Computed values

Compound  Symmetry  Case  experiment  Method  Remark  Result
IrRh2Te3S6  C2/m  -  -  PET-OMAD-S (machine-learned potential)  -  modulus of rigidity (Hill average) 23.10 GPa; modulus of elasticity (Hill average) 64.16 GPa; maximum zone-centre vibrational frequency of the computational cell 386.6 1/cm; Hill-averaged Poisson ratio 0.389; speed of sound (longitudinal, polycrystalline) 4.428 km s⁻¹; aggregate shear-wave velocity VS 1.889 km s⁻¹
Hf1 Si6 Ta1 V1  P2, monoclinic  -  -  vdW-DF-cx  -  computed band-gap energy 0.0 eV
O2 Si1  Pnma, orthorhombic  -  O2 Si1 (P3221): volume 12.56 Å³/atom (298 K, diffraction)  rigid-ion Morse (force field)  -  volume per atom 9 Å3/atom
N6 Nb3 Ta2 Ti1  P3m1, trigonal  -  -  PBEsol  -  volume per atom 10 Å3/atom
Cs4 Li2 Na2 Se3 Te1  Fmm2, orthorhombic  -  -  GLLB-SC  -  computed band-gap energy 4.8 eV
Lu3 N4 Nb1  Cmmm, orthorhombic  -  -  PBEsol  -  θD from the mean sound velocity 545.3 K
Pt1 W1  Pmma, orthorhombic  -  -  HSE06  -  computed band-gap energy 0.0 eV
Nb6 V1  C2/m, monoclinic  -  -  MACE-MPA-0 (machine-learned potential)  without LO-TO splitting  highest Γ-point phonon frequency 204 1/cm
Be4 S3 Se1  Amm2, orthorhombic  -  -  PET-OMAD-S (machine-learned potential)  -  enthalpy of formation -1.0 eV per atom
Al1 Cu1  P6/mmm, hexagonal  -2.4% uniaxial strain along [1-100]  -  EAM (force field)  -  energy relative to the unstrained structure 2.759 meV per atom; uniaxial stress σ (positive in tension) -2.564 GPa
ScIn2AlN4  Amm2  at 8 GPa  -  r²SCAN  -  lowest q = 0 optical phonon frequency ν_opt (minus sign if imaginary) 81.59 1/cm; mean κ_lat (T = 300 K) 57.41 W/mK; average κL at 300 K (isotopically pure) 57.79 W/mK
TiAuAl  P-6m2  -  -  BEEF-vdW  -  computed band-gap energy 0.0 eV
Al2 Ga1 P2 Sb1  Imm2, orthorhombic  -  -  PBEsol  doubtful  static k value 13
PbZn3SSe3  P3m1  on the lattice of CdZn3SSe3  -  PBEsol  without LO-TO splitting  highest Γ-point phonon frequency 325 1/cm
Cu1 Ga1 Hg2 S3 Te1  P1, triclinic  -  -  r²SCAN  -  enthalpy of formation -0.4 eV per atom
Zr2CAs  R3m  on the lattice of Ti2CAs  -  PBEsol  -  basal-plane resistivity due to electron-phonon scattering at 300 K 22.77 uOhm cm; ρc (phonon-limited, 300 K) 14.24 uOhm cm; λe-ph 0.483; electronic MFP λe (T = 300 K) 5.571 nm
Li5 O6 Rb1  Imm2, orthorhombic  -  -  PBEsol  doubtful  CBM effective mass 1.02 m_e
Br5 Cl1 Cs2 Rh1  I4mm, tetragonal  -  -  AM05  -  magnetic moment 0.1 μB/atom
S3 Se1 Ti1 Zr1  Cm, monoclinic  -  -  rVV10  -  volume per atom 22 Å3/atom
Au1 Cl7 Pb1 Sn1  P1, triclinic  -  -  r²SCAN  -  mass per unit volume 4.499 g/cm^3; mean NN distance 2.512 Å; lattice constant a 4.324 Å; unit-cell parameter b 6.485 Å; length of lattice vector c 11.06 Å; mean distance between the Cl site and its first-shell neighbors 2.853 Å
Fe1 Mn1 Ni10  C2/m, monoclinic  -  -  PBEsol  -  speed of sound (longitudinal, polycrystalline) 6.361 km s⁻¹; aggregate shear-wave velocity VS 3.477 km s⁻¹; θD from the mean sound velocity 525.6 K
C3 Hf2 Mo1  P-3m1, trigonal  -  -  r²SCAN  -  enthalpy of formation -0.8 eV per atom
Na2HgSnSe2S2  C2  -  -  SevenNet-0 (machine-learned potential)  -  modulus of rigidity (Hill average) 7.30 GPa; modulus of elasticity (Hill average) 20.06 GPa; maximum zone-centre vibrational frequency of the computational cell 316.8 1/cm; ΔH_mix relative to Na2HgSnSe4 (I-4) and Na2HgSnS4 (I-4) 1.282 meV per atom; Hill-averaged Poisson ratio 0.375; speed of sound (longitudinal, polycrystalline) 2.989 km s⁻¹
Ca1 H6 Zr1  Fm-3m, cubic  -  -  DD-r2SCANH  -  computed smallest valence-to-conduction band gap at the same k-point 5.390 eV
In2GaAlAs3P  Cm  -2% biaxial strain in the (001) plane  -  DD-RSH-CAM  -  computed band-gap energy 1.4 eV
Al2 Ga1 In2 N5  R3m, rhombohedral  -  -  r²SCAN  without LO-TO splitting  highest Γ-point phonon frequency 836 1/cm
Ba1 N8 O1 Si6  Imm2, orthorhombic  -2.4% biaxial strain in the (001) plane  -  B3LYP  -  computed band-gap energy 6.1 eV
stannite Cu2HgSiTe4  I-42m  +1.6% uniaxial strain along [100]  -  PBEsol  -  lowest q = 0 optical phonon frequency ν_opt (minus sign if imaginary) 35.52 1/cm
Ge4 Sn1  Imma, orthorhombic  +2.4% biaxial strain in the (100) plane  -  PBEsol  without LO-TO splitting  highest Γ-point phonon frequency 261 1/cm
F6 W1 Zn1  P312, trigonal  -  -  MACE-MPA-0 (machine-learned potential)  -  modulus of rigidity (Hill average) 19.74 GPa; modulus of elasticity (Hill average) 51.64 GPa; elastic stiffness coefficient c11 63.06 GPa; elastic stiffness coefficient c12 29.76 GPa; elastic stiffness coefficient c13 36.01 GPa; elastic stiffness coefficient c33 78.03 GPa
O2 Sn1  I-4, tetragonal  -  O2 Sn1 (P42/mnm): static permittivity 9 (ceramic)  PBEsol  -  static k value 6
SnGe6C  P3m1  -  -  OFR2  -  computed band-gap energy 0.0 eV